Calculated properties

HSE06 gives Nb3Pd2 (I4/mmm) a lowest optical phonon at the zone centre (negative if imaginary) of 83.06 cm⁻¹.

r2SCAN gives hafnium germanate (Pmn2_1) a volume of 10.6 Å³/atom. Measurements on HfGeO4 (I41/a) find a volume of 10.34 Å³/atom (diffraction).

r2SCAN gives Zr2IrCo3 (R-3m) a lattice constant a of 4.888 Å, a lattice constant c of 12.38 Å, a density of 10.72 g/cm³ and a mean distance to the nearest neighbour of 2.596 Å.

RPA@r2SCAN predicts that ordered K0.5Li0.5O (P6_3/mmc) has a formation energy of -1.38 eV/atom.

HSE06 gives YPd2Ga (Fm-3m) a theoretical band gap of 0.00 eV.

optPBE-vdW predicts that trinickel aluminide (Fm-3m) has a volume of 11.5 Å³/atom.

r2SCAN gives ordered Ge0.25Si0.75 (Cmcm) a transverse speed of sound in a polycrystal of 4.591 km/s and an elastic Debye temperature of 550.0 K.

r2SCAN predicts that ScSH (P-6m2) has a volume of 12.5 Å³/atom.

PBEsol gives ordered Cd0.2Zn0.8Te (P3m1) (biaxially strained by +1% in the (0001) plane) (remark: doubtful) a mean electronic relative permittivity of 8.841 and a long-wavelength refractive index (mean over directions) of 2.973.

r2SCAN+D3(BJ) gives tellurium dioxide (Pmc2_1) (remark: without LO-TO splitting) a highest zone-center phonon of 798 cm-1. In experiments on TeO2 (alpha-TeO2 tetragonal, P41212), the highest zone-centre phonon is 784 cm⁻¹ (single crystal, polarized Raman).

MACE-MPA-0+D3(BJ) (machine-learned potential) gives TiGeO4 (Pmc2_1) a volume of 12.3 Å³/atom.

HSE06 gives MgMnC2O6 (R-3) ((10-10)-plane biaxial strain: -1.5%, cell clamped out of plane) a mean distance to the nearest neighbour of 1.445 Å, a shortest distance from Mn to its first shell of neighbours of 2.177 Å and a longest distance from Mn to its first shell of neighbours of 2.200 Å.

r2SCAN gives Zr3TiIn2C2 (P3m1) a density of states within about 0.2 eV of the Fermi level of 0.271 states/eV per atom.

PET-OMAD-S (machine-learned potential) predicts that Ag2Cd2I3Cl3 (Cm) has a transverse speed of sound in a polycrystal of 0.996 km/s and an elastic Debye temperature of 109.0 K.

PBEsol+D3(BJ) gives beryllium sulfide (P-3m1) (biaxially strained by -3% in the (0001) plane) a lowest optical phonon at the zone centre (negative if imaginary) of 172.9 cm⁻¹.

vdW-DF3-opt1 predicts that Ag2LiRhH6 (Fm-3m) has an electron effective mass of 0.78 m_e.